Calculated properties

formula & space group & case & functional & volume [Å³/atom] & observed \\
\hline
Mo2FeAl8 & C2/m & - & r2SCAN & 14.6 & - \\
alpha-tin monoxide & - & - & r2SCAN+rVV10 & 17.2 & volume 17.48 Å³/atom (diffraction) \\
YInHfTe5 & P-1 & - & r2SCAN+rVV10 & 33.9 & - \\
TiIrF5 & C2/c & - & r2SCAN+U & 13.8 & - \\
LaThC & R-3m & no spin & r2SCAN+rVV10 & 25.1 & - \\
TiCrAs & P-62m & - & PBEsol & 13.6 & - \\
Sr2FeCrO5 & P-6m2 & - & r2SCAN+U & 15.0 & - \\
FeSc3O6 & Pna21 & - & HSE06 & 11.9 & - \\
V3AlBi & Pm & - & r2SCAN+rVV10 & 17.7 & - \\
Rh2Se3 & R-3c & - & r2SCAN+rVV10 & 18.8 & - \\
CoInTeO5 & P21/c & - & r2SCAN+U+rVV10 & 11.8 & - \\
ZrTaNb4Mn9Sn5 & I-4 & - & r2SCAN & 17.0 & - \\
Mg5Be7As8 & C2/m & - & r2SCAN+rVV10 & 16.4 & - \\
BaMgSn2Se6 & P1 & - & r2SCAN & 31.0 & - \\
Cu2RuO6 & P2/m & - & r2SCAN & 11.8 & - \\
SrSn2Sb2As4 & P-3m1 & - & r2SCAN & 27.1 & - \\
LaAg2InO4 & P-3 & spin-unpolarized & r2SCAN & 16.3 & - \\
Nb4P3N & R3m & - & r2SCAN+rVV10 & 14.5 & - \\
TaRh6Sb & P4/mmm & - & r2SCAN & 14.8 & - \\
LaYGa2O6 & I-4 & - & r2SCAN & 13.0 & - \\
Sc2CoSi2 & C2/m & - & r2SCAN & 16.0 & - \\
Zn2FeScO5 & P-3m1 & - & r2SCAN+U & 11.6 & - \\
HfZr3C2 & P63/mmc & - & r2SCAN & 16.7 & - \\
BaAl2O3(TeO3) & P1 & - & r2SCAN & 16.6 & - \\
indium(III) telluride (In2Te3) & R3m & - & r2SCAN+rVV10 & 34.5 & In2Te3 (F-43m): volume 35.18 Å³/atom (diffraction) \\
ScMg3TiSb4 & P3 & - & r2SCAN+rVV10 & 25.6 & - \\
Cu2MnTiO6 & P21/m & - & r2SCAN+U & 10.4 & - \\
chalcopyrite lithium gallium telluride & - & - & r2SCAN+rVV10 & 29.5 & - \\
Ba2NiAlN3 & Pca21 & - & r2SCAN+rVV10 & 17.6 & - \\
Cu3HgS8 & R-3 & - & r2SCAN+rVV10 & 17.2 & - \\
Ba2SnO3 & P-3 & - & r2SCAN & 21.0 & - \\
HfCo2Bi & P3 & - & r2SCAN+rVV10 & 17.3 & - \\